Task: estimate the PBE result for orthorhombic GdLaRu₄Si₄ [Cmmm].
Answer: density of states within about 0.2 eV of the Fermi level 0.522 states/eV per atom, spin polarisation near the Fermi level -4.05 % and largest spin moment on one atom 6.965 μB

Q: What does PBE+rVV10L give for orthorhombic HfTiV₂O₈ [Imm2] ((001) plane strained biaxially by +1.6%, remaining dimensions unchanged)?
A: The net moment is 0.17 μB/atom.

Q: What does PET-OMat-S (machine-learned potential) give for tetragonal CaPd₂P₂ [I4/mmm] ((001)-plane biaxial strain: +3%)?
A: The lowest optical phonon at the zone centre (negative if imaginary) is 62.24 cm⁻¹.

Task: estimate the LAK result for tetragonal Ba₄PbSn₅O₁₅ [P4/mmm] (+2.25% [100]/[001] shear strain) (remark: doubtful).
Answer: hole mass (harmonic mean over directions) 1.303 m_e

Task: estimate the HSE03 result for a sheet of Bi2InSbTe6 (+1.5% biaxial strain in its plane).
Answer: theoretical smallest direct gap 1.123 eV

Q: What does MACE-MPA-0 (machine-learned potential) give for cubic BaZrO3 [Pm-3m] (+4.5% biaxial strain in the (001) plane, other dimensions held) (remark: without LO-TO splitting)?
A: The top optical phonon is 437 cm-1.
When unstrained BaZrO3 (cubic perovskite, Pm-3m) is measured, the highest zone-centre phonon is 520 cm⁻¹ (ceramic, IR spectroscopy).

Task: estimate the WC result for Al2PAs [R3m] (on the lattice of Ga2PAs).
Answer: theoretical smallest direct gap 2.159 eV

Task: estimate the PET-OMAD-S (machine-learned potential) result for tetragonal KMgBi [P4/nmm] (+2.25% [100]/[001] shear strain).
Answer: energy relative to the unstrained cell 0.500 meV/atom and shear stress 0.224 GPa

Task: estimate the PBE result for rhombohedral PbCdSSe [R3m].
Answer: mean electron mass 0.22 m_e

Task: estimate the LDA result for trigonal Nb₂SSe₂Te [P3m1] ((0001) plane strained biaxially by +1%, remaining dimensions unchanged).
Answer: density of states within about 0.2 eV of the Fermi level 0.972 states/eV per atom

Q: What does r2SCAN give for monoclinic magnesium metasilicate (MgSiO₃) [Cm] (at 10 gigapascals)?
A: The lattice constant a is 11.59 Å, the lattice constant b is 2.774 Å, the lattice constant c is 5.929 Å, the density is 3.646 g/cm³, the mean distance to the nearest neighbour is 1.721 Å and the shortest distance from Si to its first shell of neighbours is 1.606 Å.
As measured, MgSiO3 (enstatite (orthorhombic pyroxene), Pbca) at ambient pressure has a density of 3.198 g/cm³ (single crystal, 298 K).

Task: estimate the PET-OMAD-S+D3(BJ) (machine-learned potential) result for trigonal Hf₃ZrS₃Se₅ [P3m1] ((0001) plane strained biaxially by +3.6%, remaining dimensions unchanged).
Answer: energy relative to the unstrained cell 24.32 meV/atom and mean in-plane stress, positive in tension 4.685 GPa

Q: What does PBE give for orthorhombic WMo₂Si₆ [C222] ((001) plane strained biaxially by -4.5%, remaining dimensions unchanged)?
A: The energy relative to the unstrained cell is 98.29 meV/atom and the mean in-plane stress, positive in tension is -29.00 GPa.

Q: What does PBE give for trigonal CdMnSSe [P3m1] (non-spin-polarized)?
A: The lattice constant a is 3.939 Å, the lattice constant c is 6.597 Å, the density is 5.214 g/cm³ and the mean distance to the nearest neighbour is 2.326 Å.

Q: What does GFN1-xTB (tight binding) give for monoclinic GeSi₂ [C2/c] ((001)-plane biaxial strain: -1.2%)?
A: The energy relative to the unstrained cell is 3.611 meV/atom and the mean in-plane stress, positive in tension is -2.144 GPa.

Task: estimate the MACE-MPA-0 (machine-learned potential) result for cubic BaCaHf₂O₆ [Fm3̄m].
Answer: bulk modulus 166 GPa

Q: What does HSE06 give for trigonal GST?
A: The theoretical smallest direct gap is 0.546 eV.
As measured, it has an optical gap of 0.5 eV (hexagonal).

Task: estimate the LAK result for EuIn2Al2 [Imm2] (remark: doubtful).
Answer: density of states within about 0.2 eV of the Fermi level 0.263 states/eV per atom and spin polarisation near the Fermi level 17.27 %

Task: estimate the LDA result for CdZnTe2 [P3m1].
Answer: theoretical smallest direct gap 0.573 eV

Q: What does PET-OMAD-S (machine-learned potential) give for BeZn3S4 [P3m1]?
A: The lowest optical phonon at the zone centre (negative if imaginary) is 58.96 cm⁻¹.

Q: What does GFN1-xTB (tight binding) give for orthorhombic In₃PAs₂ [Imm2]?
A: The elastic Debye temperature is 200.9 K.

Q: What does RPBE give for Li2TaNbO6 [R3] (R3 order with 23% unlike pairs) (remark: doubtful: it includes the strain energy of another functional's geometry)?
A: The energy relative to the R3 order with 100% unlike pairs is 131.8 meV/atom.

Task: estimate the LDA result for monoclinic Ga₃AlAs₄ [Cm].
Answer: theoretical smallest direct gap 0.632 eV
Experimentally, Ga0.75Al0.25As (alloy, F-43m) has a band gap of 1.81 eV (film, 300 K, direct, reflectivity).

Task: estimate the PBE result for WNb [Pm-3m].
Answer: density of states within about 0.2 eV of the Fermi level 0.620 states/eV per atom, mean Fermi velocity 7.783 10⁵ m/s, shear modulus (Hill average) 80.40 GPa, Young's modulus (Hill average) 216.5 GPa, elastic constant C11 374.8 GPa and elastic constant C12 164.2 GPa

Q: What does PW91 give for orthorhombic Fe₄Co₃Pt [Cmmm]?
A: The density of states within about 0.2 eV of the Fermi level is 0.984 states/eV per atom, the spin polarisation near the Fermi level is -69.03 % and the largest spin moment on one atom is 2.797 μB.

Task: estimate the PBEsol result for orthorhombic Hf₃Nb [Pmm2].
Answer: density 12.74 g/cm³, mean distance to the nearest neighbour 2.964 Å, lattice constant a 3.505 Å, lattice constant b 4.671 Å, lattice constant c 5.002 Å and mean distance from the Nb site to its 12 nearest neighbours 3.093 Å

Q: What does PBEsol give for tetragonal TiNbAl₆ [P4/mmm]?
A: The density is 4.023 g/cm³, the mean distance to the nearest neighbour is 2.698 Å, the lattice constant a is 3.816 Å, the lattice constant c is 8.580 Å and the mean distance from the Nb site to its 12 nearest neighbours is 2.821 Å.

Q: What does LDA give for orthorhombic CuSn₂ [Cmmm]?
A: The density of states within about 0.2 eV of the Fermi level is 0.420 states/eV per atom.

Task: estimate the PET-OMat-S+D3(BJ) (machine-learned potential) result for orthorhombic AsSbSe₃ [Pnma].
Answer: energy of formation -0.18 eV/atom

Task: estimate the HSEsol result for tetragonal Ba₂RuSnO₆ [P4/mmm] (remark: doubtful).
Answer: largest spin moment on one atom 1.120 μB

Q: What does PBEsol give for half-Heusler LiMgP?
A: The density is 1.944 g/cm³, the mean distance to the nearest neighbour is 2.584 Å, the lattice constant a is 5.968 Å and the mean distance from the Mg site to its 4 nearest neighbours is 2.584 Å.
In the lab, it shows a = 5.998 Å (cubic MgAgAs type (C1b, half-Heusler), 300 K, neutron powder diffraction).

Q: What does LDA give for trigonal Zn₂AsBr [P3m1] ((112̄0)-plane biaxial strain: -3%)?
A: The lattice constant a is 3.991 Å, the lattice constant c is 6.464 Å, the density is 5.176 g/cm³, the mean distance to the nearest neighbour is 2.379 Å, the shortest distance from Br to its first shell of neighbours is 2.556 Å and the longest distance from Br to its first shell of neighbours is 2.821 Å.